Calculated properties

Experimentally, TlPbI3 (Cmcm) has a static permittivity of 35 (CaIrO3 type, single crystal). r2SCAN+rVV10 gives TlPbI3 (Cmcm) a static εr of 21.
HSE06+D3 gives CdKSb (Pnma) a computed energy gap of 0.9 eV.
HSE06 hybrid DFT predicts that SbB3O6 (C2) has a computed Eg^dir of 5.83 eV.
DFT (PBEsol) gives ZrGeSb (P4/nmm) a line resistivity at 8 nm linewidth and 300 K (square cross-section) of 34.3 micro-ohm cm.
r2SCAN meta-GGA gives SnThBa2O6 (R-3) a computed Eg^dir of 5.19 eV.
PBEsol with the coupling to phonons predicts that K2GaPb6 (P-3m1) has an electronic heat capacity coefficient γel of 19.90 mJ/(mol K²).
DFT (PBEsol) predicts that Cs3PO4 (R3m) has a cell volume per atom of 22 Å3/atom.
r2SCAN meta-GGA gives SnLiN (R-3m) a formation energy from the elements of -0.2 eV/atom.
r2SCAN meta-GGA predicts that ZnNa2Se2 (I-42d) has a ρ_calc of 3.90 g/cc, an energy relative to the most stable decomposition products of 12 meV/atom and a cohesive energy (E_coh) of 2.84 eV/atom.
r2SCAN meta-GGA predicts that PtK2S2 (Immm) has a static εr of 8.
r2SCAN meta-GGA gives TlPd (P6/mmm) a smallest principal value of the phonon-limited resistivity tensor at 300 K of 8.22 micro-ohm cm, a maximum-to-minimum directional resistivity ratio of 5.52, a phonon contribution to the resistivity at 77 K (Ziman formula, r2SCAN meta-GGA) of 3.97 micro-ohm cm, a temperature coefficient of resistivity (TCR) due to electron-phonon scattering at 300 K, calculated with r2SCAN of 0.341 % per K, an electron transport lifetime τtr at 300 K (Drude model, r2SCAN) of 9.7 fs and an unscreened plasma frequency ωp from the r²SCAN functional of 5.27 eV.
the Bethe-Salpeter equation (on r2SCAN's bands) gives NaHS·H2O (C2/m) a total oscillator strength of the lowest bright exciton of 1.15 per nm³, a singlet–triplet energy gap ΔEST of 569.5 meV, an oscillator strength of the first bright exciton along its strongest polarization direction of 3.4 per nm³, a BSE binding energy of the lowest singlet exciton of 1.208 eV and an energy offset ΔE of the lowest optically bright exciton from the lowest singlet state of 0.000 meV.
r2SCAN meta-GGA predicts that TaLa2ON3 (I4mm) has a cell volume per atom of 15 Å3/atom.
r2SCAN meta-GGA predicts that Al2BP3O12 (P1) has a cell volume per atom of 13 Å3/atom.
r2SCAN with spin-orbit coupling predicts that SnBi2Se4 (R-3m) has a signed inversion gap at the r2SCAN level (positive if normal, negative if inverted) of 0.11 eV.
r2SCAN meta-GGA gives PdLi2Sb (F-43m) a formation energy from the elements of -0.7 eV/atom.
at 0 K, the Pockels tensor gives Bi3LaO4S2 (C2/m) a largest clamped electro-optic coefficient of 0.00 pm/V, a largest clamped electro-optic figure of merit n³r/ε with ε along the field of 0.00 pm/V and a clamped (n³r)_max of 0.0 pm/V.
derived from a calculation of effective masses (r2SCAN on HSE06+D3's structure, without spin-orbit coupling) gives CuSi2P3 (Cc) a contrast in directionality between electrons and holes from r²SCAN of 14.3.
As measured, NbKO3 (orthorhombic perovskite, Amm2) has a formation enthalpy of -1336 kJ/mol, or -2.769 eV/atom (powder, 298 K, oxide melt solution calorimetry with thermochemical cycle). HSE06 hybrid DFT predicts that rhombohedral NbKO3 (R3m) has a formation energy from the elements of -2.6 eV/atom.
r2SCAN meta-GGA gives LaCaH5 (I41md) a formation energy from the elements of -0.7 eV/atom.
r2SCAN+rVV10 gives CuCsF4 (C2/c) a magnetic moment per atom of 0.0 Bohr magnetons per atom.
G0W0 from r2SCAN predicts that HgPtS2 (C2/m) (start: r²SCAN) has a smallest direct quasiparticle gap from G0W0 on top of r2SCAN of 1.82 eV and an offset of the smallest direct gap above the band gap in G0W0 starting from r2SCAN of 0.19 eV.
r2SCAN meta-GGA predicts that VB4 (Immm) has a cell volume per atom of 8 Å3/atom.
an independent-particle absorption spectrum (r2SCAN+rVV10, shifted to HSE06's gap) predicts that Sn2Cs3Br9 (P63mc) has a Δn(589 nm) of 0.289, a RI at 589 nm of 1.87 and a computed absorption onset offset E_onset − Eg of 0.51 eV.